Calculated properties

Calculations on a neutral Mn vacancy in MnGa2O4 (I-4) (35-atom cell) with PBEsol+DMFT yield a maximum dynamically screened moment of a d shell in the paramagnetic state of 4.825 Bohr magnetons and a largest instantaneous d-shell magnetic moment of 4.842 Bohr magnetons. With HSE06, we obtain for the Al5Cu4Ni (110) surface (P4/mmm, no. 123) (film 8.3 angstroms in thickness) a computed VBM–CBM gap of 0.0 eV. Calculations on the AlPt5Zn2 (100) surface (Pbam, no. 55) (film 13.5 angstroms in thickness) with PBEsol yield a workfunction of 5.0 eV. With r2SCAN, we obtain for an As(Ge) center in CdGeRb2 (Cmcm, no. 63) (1 out of 8) (remark: doubtful) a substitution energy of -0.9 eV. With PBEsol, we obtain for CuGe2MnY (I-4m2, no. 119) an average DOS within approximately ±0.4 eV of the Fermi level of 0.547 states/eV per atom, a spin polarization around the Fermi energy of -20.17 % and a largest local magnetic moment (spin contribution) of 2.891 Bohr magnetons. Calculations on the AlFrGe (101) surface (P4/nmm, no. 129) (film 7.9 angstroms in thickness) with PBEsol yield a computed VBM–CBM gap of 0.0 eV. Calculations on the Mg3N2 (10-10) surface (P63/mmc, no. 194) (film 12.0 angstroms in thickness) with LDA yield an EA of 3.3 eV. Calculations on AgC2CuN2O2 (P-1, no. 2) with rev-vdW-DF2 (remark: doubtful) yield an average volume per atom of 15 Å³/atom. With LDA, we obtain for a H(i)^0 center in At2Cl2Cs2Pb (I4/mmm, no. 139) (35 atoms/cell) a total spin moment ms of the cell of 1 Bohr magnetons and a largest local magnetic moment (spin contribution) of 0.661 Bohr magnetons. With HSE06, we obtain for a Pt(Cd) center in Sr2PbO4-type Cd2O4Sn (1 out of 8) a computed largest energy gap near the Fermi level of 1.520 eV and a computed occupied-unoccupied gap of 1.520 eV. With r2SCAN, we obtain for Hf2N6NbSc3 (C2/m, no. 12) an average volume per atom of 11 Å³/atom. Calculations on substitutional vanadium on the Nb site (site 2 of 2) in IrNb (Pmma, no. 51) (1 out of 12) with r2SCAN yield a cell length a of 13.67 Å, a unit cell dimension b of 2.850 Å, a lattice parameter c of 4.831 Å, a ⟨dNN⟩ (dopant site, 12-fold coordination) of 2.784 Å and a volume change per atom of -1.109 %. With PBEsol, we obtain for Co2Sn13 (P-1, no. 2) an average DOS within approximately ±0.4 eV of the Fermi level of 0.443 states/eV per atom. With MS-B86bl, we obtain for the (001) surface of Mg4In3Ga2 (C2/m) (8.9 Å film) (remark: doubtful: it includes the strain energy of another functional's geometry) a surface energy of 0.7 J/m^2. Calculations on beta-O5V2 with HSE06+D3 yield a cell length a of 6.273 Å, a unit cell dimension b of 3.524 Å, a lattice parameter c of 7.396 Å, a ρ of 3.695 g/cm3, a mean nearest-neighbour distance of 1.679 Å and a lattice parameter β (conventional cell) of 89.64 degrees. Experiment gives O5V2 (P21/m) a = 7.102, b = 3.567, c = 6.274 Å (powder X-ray diffraction, on the paper's own axes). Experiment gives O5V2 (Pmmn) a density of 3.357 g/cm³. Calculations on the monoclinic Lu2O3 (100) surface (C2/m, no. 12) (film 11.2 angstroms in thickness) with r2SCAN+D3(BJ)-ATM yield a surface energy of 1.6 J/m^2.